Calculated properties

crystal	space group	system	theory	remark	result	experimental value
titanium dibromide (TiBr<sub>2</sub>)	-	nanosheet, uniaxially strained by +2.4% along a shortest lattice vector	DFT (r2SCAN)	-	in-plane transverse strain -0.362 %	-
Zn4WO7	F-43m	+2% biaxial strain in the (111) plane	DFT (LDA)	-	average in-plane normal stress (+ tensile, − compressive) 4.984 GPa	-
cubic perovskite PTO	-	optimization started from an orthorhombic Pmmm cell	DFT-PBE	-	energy difference ΔE with respect to the Pm-3m phase -0.01 meV atom⁻¹	-
cubic CsPbCl3	Pm-3m	-	PBEsol+D3(BJ)	-	ΔH<sub>f</sub> -1.76 eV/atom	-
ordered Hf<sub>0.4</sub>Zr<sub>0.6</sub>S<sub>2</sub>	I4/mmm	-	DFT-PBE	-	ΔH<sub>f</sub> -1.25 eV/atom	-
ZrTa<sub>2</sub>Ge<sub>2</sub>Si<sub>4</sub>	C2	-	DFT-PBE	-	density 8.288 g/cm3; ⟨d<sub>NN</sub>⟩ 2.649 Å; a-axis lattice constant 4.945 Å; b-axis lattice constant 8.506 Å; unit-cell parameter c 6.770 Å; lattice angle β of the conventional cell 90.03 degrees	-
Fe2CoNi3B6	Amm2	-0.75% biaxial strain in the (010) plane	DFT-PBEsol	-	a-axis lattice constant 2.975 Å; b-axis lattice constant 8.627 Å; unit-cell parameter c 7.208 Å; density 7.390 g/cm3; ⟨d<sub>NN</sub>⟩ 1.934 Å; smallest first-neighbour distance of cobalt 2.068 Å	-
Ga<sub>7</sub>Te<sub>10</sub>	R32	external pressure of 2 GPa	DFT-PBEsol	-	volume per atom 28.7 Å^3/atom	Ga7Te10 (R32) at ambient pressure: volume 31.10 Å³/atom (diffraction)
3C-silicon carbide	-	(001)-plane biaxial strain: +3%, cell clamped out of plane	non-SCC DFTB (tight binding)	-	lowest optical-branch frequency at the BZ center (negative for an imaginary mode) 519.4 cm⁻¹	-
RbCuTiN<sub>2</sub>	P-4m2	uniaxial strain ε = -1.5% along [100]	DFT (r2SCAN)	-	unit-cell parameter c 6.516 Å; density 4.496 g/cm3; ⟨d<sub>NN</sub>⟩ 2.192 Å; smallest first-neighbour distance of rubidium 2.918 Å; first-shell Rb bond distance (max.) 3.609 Å; mean transverse strain ε<sub>trans</sub> 0.403 %	-
B2 TiFe	-	ε<sub>biax</sub> = +1.2% in the (001) plane	DFT-PBEsol	without LO-TO splitting	top zone-centre optical mode 242 cm⁻¹	-
AuIn	Pm-3m	-	PET-OMat-S (machine-learned potential)	-	volume per atom 21.6 Å^3/atom	-